Simulation summary

Formula, Space group, System, Method, Result, measured
C4H5N3O2, P1, -, SCAN+rVV10, theoretical minimum direct band gap 2.391 eV, -
CdCN2, R-3m, -, HSE06, theoretical minimum direct band gap 3.677 eV, -
Sc2TaNbO8, Pnc2, P = 8 GPa, HSE06, theoretical minimum direct band gap 4.715 eV, -
Pb2CaB6O12, R-3, (0001)-plane biaxial strain: -2.25%, revM11, theoretical minimum direct band gap 10.69 eV, -
W2MoSe4Te2, P3m1, -, rev-vdW-DF2, theoretical minimum direct band gap 0.954 eV, -
C16H6S6, C2/c, -, mTASK, theoretical minimum direct band gap 2.130 eV, -
PbTa2O6, P-31m, -, PBEsol, theoretical minimum direct band gap 3.017 eV, -
cotunnite-type SnCl2, Pnma, -, GW (G₀W₀@LDA), theoretical minimum direct band gap 3.963 eV, "band gap 3.9 eV (300 K, diffuse reflectance)"
MgHg3S4, P-43m, -, LDA, theoretical minimum direct band gap 0.225 eV, -
CCl3F3Si, C2/m, P = 2 GPa, DSH, theoretical minimum direct band gap 10.36 eV, -
Y3ScO6, R-3, +4.5% [0001] uniaxial strain, HSE06, theoretical minimum direct band gap 5.960 eV; total energy per atom referenced to zero strain 12.11 meV/atom; stress along the uniaxial loading direction (positive for tension) 6.473 GPa, -
YLuCl2Br4, C2, -, r²SCANh, theoretical minimum direct band gap 5.369 eV, -
RbKLu2P2O, I4mm, -, HSE06, theoretical minimum direct band gap 1.026 eV, -
Na2ZnCdAs2, P-4m2, -, M06-SX, theoretical minimum direct band gap 0.805 eV, -
GeP2O6F2, P-3, -, rev-vdW-DF2, theoretical minimum direct band gap 4.976 eV, -
BaZrO3, I4/mcm, "[100], [001] shear strain component = +6.75%", PBEsol, theoretical minimum direct band gap 3.036 eV, "unstrained BaZrO3 (cubic perovskite, Pm-3m): smallest direct gap 4.89 eV (UV-visible transmittance)"
zinc-blende MgTe, -, -, WC, theoretical minimum direct band gap 2.298 eV, band gap 3.5 eV (quoted in the Experimental column of Table 1)
Na2TlPS4, I-42m, -, MS2, theoretical minimum direct band gap 3.279 eV, -
Cu3AgZn2Si2Te8, C2, (010)-plane biaxial strain: -0.5%, PBEsol, theoretical minimum direct band gap 0.177 eV, -
calcium ferrite-type CaAl2O4, Pnma, -, LDA, theoretical minimum direct band gap 4.672 eV, -
C8H16N2O8S2, P-1, P = 2 GPa, r2SCAN, theoretical minimum direct band gap 3.503 eV, -
Ga2SnTe, I-42d, -, PBE0, theoretical minimum direct band gap 1.150 eV, -
RbMgCuTe2, I-4m2, +2% [110] uniaxial strain, OFR2, theoretical minimum direct band gap 1.915 eV, -
Mg3HgTi4N8, P1, -, DD-r²SCANH, theoretical minimum direct band gap 3.404 eV, -
K5AuO2Se, P4/mmm, -, HSE06, theoretical minimum direct band gap 2.753 eV, -
C6H12S2, P-1, P = 0.5 GPa, GW (G₀W₀@HSE06), theoretical minimum direct band gap 5.298 eV, -
YBi2Cu3O6, C2/m, -, HSE06, theoretical minimum direct band gap 2.837 eV, -
CaSbNO2, I4/mcm, -, HSE06, theoretical minimum direct band gap 0.914 eV, -
Ca2ZrSnS6, P21/c, -, HSE06@PBE, theoretical minimum direct band gap 1.585 eV, -
NaLaSn2O6, P4/mmm, -, r2SCAN, theoretical minimum direct band gap 3.066 eV, -
W3MoO12, Pmm2, at 8 GPa, HSE06@PBE, theoretical minimum direct band gap 2.030 eV, -
hexagonal InGaO3, P63/mmc, +1.12% shear strain between [11-20] and [0001], GW (G₀W₀@r²SCAN), theoretical minimum direct band gap 3.576 eV, "unstrained InGaO3 (β-Ga2O3 type, C2/m): band gap 3.3 eV (approximate)"